Computed values

According to r2SCAN+U, orthorhombic FeLuO$_{3}$ (Pnma) has a spin moment of Fe of 3.93 μB. Experimentally, FeLuO3 (P63cm) has an ordered moment of 2.84 μB (for Fe, at 6 K, by neutron diffraction, on a bulk sol-gel sample). According to AM05, spinel CdFe2O4 (Fd-3m) has a spin moment of Fe of 3.50 μB. At the revPBE level, inverse spinel Fe$_{2}$MgO$_{4}$ (Imma) shows a spin moment of Fe of 3.55 μB. Experiment gives Fe2MgO4 (spinel, Fd-3m) an ordered moment of 3.89 μB (for Fe, Fe3+ on tetrahedral A site, 14 mol% Mg on A sites, neutron diffraction). According to optB86b-vdW, Fe$_{2}$Ca$_{2}$O$_{5}$ (Pnma) has a spin moment of Fe of 3.44 μB. Experimentally, it has an ordered moment of 4.5 μB (for Fe, 4.2 K).